Simulation summary

Calculations on beta-GaS in P63/mmc (+3% biaxial strain parallel to (0001)) with PET-OMAD-S+D3(BJ) (machine-learned potential) yield a lowest optical phonon frequency at Γ (imaginary shown as negative) of 27.69 1/cm.
Calculations on TaW2CN2 in P-6m2 with DFT-PBE yield a calculated electronic band gap of 0.00 eV.
With DFT-PBEsol, we obtain for a nanosheet of WSeTe (in-plane εxx = εyy = -2%) an effective mass of electrons of 0.49 m_0.
Calculations on KGaF4 in I-4m2 with DFT (LDA) yield a ΔHf of -2.81 eV atom⁻¹.
With DFT (LDA), we obtain for SnGeGaSb3Te8 in Pm (remark: doubtful: it includes the strain energy of another functional's geometry) a ΔHf of -0.07 eV atom⁻¹.
Calculations on Sr3Co11B4 in P6/mmm with DFT-PBE yield a lattice parameter a of 5.265 Å and a cell length c of 9.470 Å.
Calculations on IrRh2 in P-3m1 (-1.6% biaxial strain parallel to (0001)) with PET-MAD-S 1.6 (machine-learned potential) yield a volume of 13.6 A^3/atom.
With revPBE, we obtain for NbZr2Al3N6 in P3m1 (remark: doubtful: it includes the strain energy of another functional's geometry) a ΔHf of -1.25 eV atom⁻¹.
Calculations on PtSn4 in Ccce (-2% biaxial strain parallel to (001)) with revPBE yield a volume of 25.0 A^3/atom. Experiment gives unstrained PtSn4 (Ccce) a volume of 23.39 Å³/atom (diffraction).
With MACE-MPA-0 (machine-learned potential), we obtain for Pb3HfTi2O9 in P4/mmm a volume of 13.2 A^3/atom.
Calculations on La2ScAlO6 in P4/mmm with DFT-PBEsol yield a ΔHf of -3.45 eV atom⁻¹.
Calculations on V2TaNbO8 in C2/m with DFT-PBEsol yield a net magnetic moment μ of 0.30 μB/atom.
Calculations on Ce2Ru3Pt3B4 in P6/mmm (+1.5% uniaxial strain along [0001]) with DFT-PBEsol (remark: doubtful) yield an electronic DOS in a window of about ±0.4 eV centered on the Fermi energy of 1.024 states/eV per atom, a spin polarization ratio near the Fermi energy of 12.06 % and a highest spin magnetic moment among all atomic sites of 0.197 Bohr magnetons.
With PET-OMAD-S (machine-learned potential), we obtain for HfTaAlC in P-6m2 a volume of 15.1 A^3/atom.
Calculations on a nanosheet of Bi2Te2Se (in-plane εxx = εyy = -2%) with PET-OMat-S+D3(BJ) (machine-learned potential) yield a lowest optical phonon frequency at Γ (imaginary shown as negative) of 38.04 1/cm.
With MEAM (force field), we obtain for Fe7Co in P-6m2 a lowest optical phonon frequency at Γ (imaginary shown as negative) of 46.36 1/cm.
Calculations on 2H-WSe2 with SevenNet-0+D3(BJ) (machine-learned potential) yield a volume of 20.2 A^3/atom. Measurements on it find a volume of 20.15 Å³/atom (diffraction).
With HSE03, we obtain for a sheet of SnSSe (remark: doubtful) an E_vac − E_VBM of 6.72 eV.
Calculations on InGa2As3 in P63mc with PET-OMat-S (machine-learned potential) yield a ΔHf of -0.27 eV atom⁻¹.
With DFT (LDA), we obtain for fcc Co an elastic stiffness constant C12 of 212.4 GPa, an elastic stiffness constant C44 of 181.5 GPa, a highest spin magnetic moment among all atomic sites of 1.571 Bohr magnetons, a Hill-averaged Poisson ratio of 0.292, a polycrystalline longitudinal sound velocity of 6.660 km s⁻¹ and an isotropic aggregate VS of 3.608 km s⁻¹. In the lab, it shows a C12 of 160 GPa (298 K), a C44 of 92 GPa (298 K) and a Poisson's ratio of 0.337 (β (fcc), 298 K). In the lab, Co (P63/mmc) shows a longitudinal speed of sound of 5.73 km/s (298 K) and a transverse speed of sound of 3.1 km/s (293 K). In the lab, Co (cubic close-packed (fcc), nanocrystalline, Fm-3m) shows an ordered moment of 1.8 μB (film, 21.6 nm, for Co, 300 K, SQUID magnetometry).
With DFT-HSE06, we obtain for Co2AlO4 in Fd-3m a net magnetic moment μ of 1.00 μB/atom.
With RPBE, we obtain for AlB2-type NbB2 in P6/mmm a volume of 9.4 A^3/atom.
Calculations on SnSi3CGe3 in Cm (+3% biaxial strain in the (001) plane) with GFN1-xTB (tight binding) yield a strain-induced change in total energy of 14.91 meV atom⁻¹ and a direction-averaged in-plane stress σip (positive for tension) of 3.834 GPa.
With HSE06@PBE, we obtain for GeSi3O8 in C2 a calculated electronic band gap of 6.55 eV.
Calculations on Pr12Ni6Pb in Im-3 with DFT-PBE yield a ΔHf of -0.27 eV atom⁻¹.
Calculations on Zr6Co7Sn16 in Fm-3m with DFT-PBE yield a volume of 19.7 A^3/atom.
With PET-MAD-S 1.6 (machine-learned potential), we obtain for Al4NP2As in R3m a ΔHf of -0.64 eV atom⁻¹.
With DFT-PBE, we obtain for GaAlWO6 in P-421m a lattice parameter a of 4.588 Å, a cell length c of 8.852 Å, a D_calc of 6.712 g/cc, an average distance from each atom to its closest neighbor of 1.919 Å, a minimum distance from Ga to its nearest neighbors of 1.980 Å and a maximum first-shell bond length around gallium of 2.034 Å.
Calculations on SnSb7 in R-3 with DFT-PBE yield a ΔHf of 0.11 eV atom⁻¹.
With RPBE, we obtain for YNbO4 in P2/c (+1% biaxial strain parallel to (010)) a strain-induced change in total energy of 2.168 meV atom⁻¹ and a direction-averaged in-plane stress σip (positive for tension) of 2.643 GPa.
With DFT-PBE, we obtain for goethite (HFeO2) (+1% biaxial strain parallel to (010)) a net magnetic moment μ of 0.00 μB/atom.
Calculations on HfSn2GeO8 in Pmmm with DFT-r2SCAN yield a directionally averaged hole effective mass (harmonic mean) of 1.739 m_0.